First-principles data

| Crystal | Symmetry | Method | Atomic volume [Å3/atom] | experimental value |
|---|---|---|---|---|
| cubic Ag4SbBi | F-43m | SevenNet-l3i5 (machine-learned potential) | 21.5 | - |
| Pt3Zn2Sn | P-3m1 | PET-OMat-S (machine-learned potential) | 16.2 | - |
| tetragonal Hg4AgAl3 | P4/mmm | HSEsol+SOC | 19.0 | - |
| hexagonal Mo2AlN | P6_3/mmc | PET-OMat-S (machine-learned potential) | 12.9 | - |
| cinnabar (HgS) | - | DFT-LDA | 20.2 | volume 23.55 Å³/atom (diffraction) |
| monoclinic AlGaS2Te | Cc | HSE | 25.9 | - |
| tetragonal MnAuLi | I4mm | PET-OMat-S (machine-learned potential) | 15.7 | - |
| trigonal Cd2SeTe | P3m1 | DFT-LDA | 30.5 | - |